Computed values

crystal	space group	system	functional	remark	calculated bandgap energy [eV]	experiment
Hf3 N8 Si3	#174	-	HSE06@PBE	-	3.54	-
C5 Hf1 Si4	#156	-	GFN1-xTB (tight binding)	-	1.24	-
InGaN2	Cm	+3.6% shear strain between [100] and [010]	PBE0@PBE	-	2.05	In0.5Ga0.5N (alloy, wurtzite, P63mc): band gap 1.75 eV (film, 295 K, optical absorption)
Al1 B5 N6	#155	-	LAK	-	4.54	-
Ca4 Se1 Te3	#221	-	HSE06@PBE	-	2.47	-
Cr1 Si2	#181	+2.4% uniaxial strain along [0001]	optB88-vdW	-	0.47	unstrained Cr1 Si2 (C40 hexagonal, P6222): band gap 0.35 eV (indirect)
BiFe2AlO6	R3	-1.6% biaxial strain in the (0001) plane	DFT-PBE	doubtful	0.64	-
Cl2 Li1 Na1	#123	-4.5% biaxial strain in the (001) plane	DFT-PBEsol	-	5.48	-
1T-HfS2	P-3m1	+1.12% shear strain between [1-100] and [11-20]	GW (G0W0 from PBE)	-	1.79	unstrained HfS2 (P-3m1): band gap 1.9 eV
Ge1 Hf1 O6 Sr2	#225	at 5 GPa	LAK	-	5.72	-
S2 W1	-	nanosheet, -1% biaxial strain in its plane	DFT-HSE06	-	2.46	-
delta-MoN	#186	+1.6% biaxial strain in the (0001) plane	DFT (LDA)	-	0.00	unstrained MoN (hexagonal, ordered, P63mc): band gap 0 eV (a metal, no gap)
Al1 Ga1 N2	#156	+1% biaxial strain in the (0001) plane	PBE+D3(BJ)	-	2.51	-
Ni1 Si2 Ti1	#123	+2.4% uniaxial strain along [001]	DFT-PBE	-	0.00	-
As2 Eu1 Pd1 Pt1	#129	-	WC	-	0.00	-
Be2 S3 Se2 Zn3	#160	-2.25% biaxial strain in the (0001) plane	DFT-r2SCAN	-	2.35	-